## AcCoO<sub>6</sub>Ru (space group P312), -2% biaxial strain in the (10-10) plane
PET-OMat-S (machine-learned potential) results
strain energy E<sub>s</sub>: 6.067 meV per atom
average of the two in-plane principal stresses (tension taken as positive): -3.586 GPa

## AgBC<sub>4</sub>N<sub>3</sub>P (space group R3m), +2.4% uniaxial strain along [11-20]
HSE06 hybrid DFT results
mean atomic volume: 21 A^3/atom

## CoNbTa<sub>2</sub>W<sub>6</sub> (space group Amm2)
r2SCAN meta-GGA results
calculated band-gap energy: 0.0 eV

## CeGeZn (space group P6<sub>3</sub>/mmc)
SevenNet-l3i5 (machine-learned potential) results
second-order elastic constant C<sub>44</sub>: 33.49 GPa
ν<sub>H</sub>: 0.289
longitudinal wave velocity of the polycrystalline aggregate: 3.957 km s⁻¹
transverse elastic wave velocity in the polycrystal: 2.156 km s⁻¹
θ<sub>D</sub>^el: 254.9 K

## Bi2Ge2O7 (space group Fd-3m), +1.2% uniaxial strain along [001]
HSE06 hybrid DFT results
m<sub>e</sub>*: 0.54 m_e

## PPt<sub>8</sub>Sc<sub>2</sub> (space group P4/mmm)
SevenNet-l3i5 (machine-learned potential) results
Hill-averaged shear modulus G<sub>H</sub>: 63.55 GPa
modulus of elasticity (Hill average): 171.8 GPa
second-order elastic constant C<sub>11</sub>: 267.7 GPa
second-order elastic constant C<sub>12</sub>: 158.3 GPa
second-order elastic constant C<sub>13</sub>: 148.8 GPa
second-order elastic constant C<sub>33</sub>: 288.3 GPa

## RaSr4O5 (space group C2/m)
HSE06 hybrid DFT results
calculated band-gap energy: 4.3 eV

## silicon (space group C2/m)
rMS-RPBEl results
m<sub>e</sub>*: 0.31 m_e
expt.: Si (Fd-3m): electron mass 0.26 mₑ (a conductivity mass)

## CdSeTe<sub>2</sub>Zn<sub>2</sub> (space group P3m1), +0.75% uniaxial strain along [11-20]
HSE06 hybrid DFT results
calculated E<sub>g</sub> (direct): 1.007 eV
strain energy E<sub>s</sub>: -0.210 meV per atom
σ<sub>uniaxial</sub> (tensile > 0): 0.406 GPa

## MnNiO<sub>8</sub>Se<sub>2</sub> (space group P-3m1)
MACE-MPA-0 (machine-learned potential) results
remark: not the ground state; without LO-TO splitting
highest-frequency Γ mode without LO–TO splitting: 915 cm^-1

## BaO<sub>6</sub>PbScTi (space group F-43m)
r2SCAN meta-GGA results
formation energy: -2.8 eV/atom

## Cl<sub>2</sub>SSb<sub>2</sub>SeZn (space group Cm)
DFT (PBEsol) results
longitudinal wave velocity of the polycrystalline aggregate: 3.159 km s⁻¹
transverse elastic wave velocity in the polycrystal: 1.870 km s⁻¹
θ<sub>D</sub>^el: 209.9 K

## carbon disulfide (space group Cmce), at 0.5 GPa
HSE06+D3 results
calculated band-gap energy: 4.0 eV

## Sn2H4O2SSe (space group Pc)
r2SCAN+rVV10 results
m<sub>e</sub>*: 0.85 m_e

## CsI<sub>3</sub>Ta (space group P6<sub>3</sub>/mmc)
mBEEF results
calculated band-gap energy: 0.0 eV

## ordered TiIn<sub>0.8</sub>Al<sub>0.2</sub> (space group P4/mmm)
DFT (PBEsol) results
formation energy: -0.3 eV/atom